C4H5BrClN3 (space group P-1) was studied in r²SCAN, where its calculated band-gap energy equals 2.68 eV.

ordered NbPd2In0.5Ga0.5 (space group Pmmm) ([001], [100] shear strain component = +4.5%) was studied in GAM, where its density of electronic states g(E) within roughly 0.2 eV on either side of the Fermi level equals 0.730 states/eV per atom, its strain energy per atom equals 11.97 meV atom⁻¹ and its shear stress equals 5.097 GPa.

Within r2SCAN+SOC, UCoGa5 (space group P4/mmm) is found to have a density of electronic states g(E) within roughly 0.2 eV on either side of the Fermi level of 0.663 states/eV per atom.

YMgAl4 (space group F-43m) (on the lattice of CaMgAl4) was studied in r²SCAN, where its density of electronic states g(E) within roughly 0.2 eV on either side of the Fermi level equals 0.630 states/eV per atom.

ordered ZnSiP1.5Sb0.5 (space group C2) was studied in GGA-PBEsol, where its harmonic mean of the directional hole effective masses equals 0.210 m₀, its GH equals 47.36 GPa, its E_VRH equals 118.8 GPa, its Hill-averaged Poisson ratio equals 0.255 and its longitudinal acoustic velocity (polycrystalline average) equals 5.958 km s⁻¹.

LaCoGe3 (space group I4mm) (+1% biaxial strain in the (001) plane) was studied in r2SCAN-L, where its density of electronic states g(E) within roughly 0.2 eV on either side of the Fermi level equals 0.396 states/eV per atom.

Measurements on HgS (P3221) find a formation enthalpy of -58.2 kJ/mol (298 K, tabulated standard enthalpy of formation). HgS (space group P63/mmc) was studied in r²SCAN (remark: doubtful: it includes the strain energy of another functional's geometry), where its formation energy equals -0.04 eV/atom.

Within AM05, InPbI3 (space group Cmcm) is found to have an average electron effective mass of 0.33 m₀.

Pd2Pt2Ba2Sb3 (space group I-4m2) was studied in PET-MAD-S 1.6 (machine-learned potential) (remark: without LO-TO splitting), where its ω_max(Γ) equals 193 cm-1.

Within HSE06+D3(BJ), HfTeSe4 (space group C2/m) is found to have a calculated direct band gap of 0.895 eV and a harmonic mean of the directional hole effective masses of 0.151 m₀.

Within HSE, PtCo2Ni9 (space group P4/mmm) (at 4 GPa) (remark: doubtful: the cell isn't fully relaxed) is found to have a density of electronic states g(E) within roughly 0.4 eV on either side of the Fermi level of 0.437 states/eV per atom, a spin polarization ratio near the Fermi energy of -46.70 % and a maximum local spin moment of 2.147 μB.

ordered Mg0.2Cd0.8S0.8Te0.2 (space group R3m) (+2.4% strain applied along the [0001] axis) was studied in HISS, where its calculated direct band gap equals 1.029 eV, its strain energy per atom equals 3.384 meV atom⁻¹ and its uniaxial tensile stress (negative in compression) equals 1.753 GPa.